Simulation summary

Task: estimate the revPBE result for CoFe [Cmmm].
Answer: magnetic moment per atom 2.24 μ_B/atom
As measured, CoFe (CsCl type (B2), Pm-3m) has a saturation moment per atom of 2.35 μB (atomically ordered).

Q: What does DFT (r2SCAN) give for Heusler Co2MnGa [Fm-3m]?
A: The magnetic moment per atom is 1.08 μ_B/atom.
Experimentally, it has a saturation moment per atom of 1.012 μB (L21 full Heusler (Cu2MnAl type), magnetometry).